Calculated properties

Formula  Space group  System  Theory  Remark  Computed largest energy gap near the Fermi level [eV]  Computed electronic gap between occupied and empty levels [eV]  expt.
Ga2AlN3  P3m1, #156  neutral Ga vacancy (site 1 of 2), supercell size: 24 atoms  PBE  doubtful: the moment doesn't fit the electron count, so bands are partly filled on this k-mesh  1.123  0.000  Ga2AlN3 (alloy, P63mc): band gap = 4.09 eV (film, photoluminescence peak)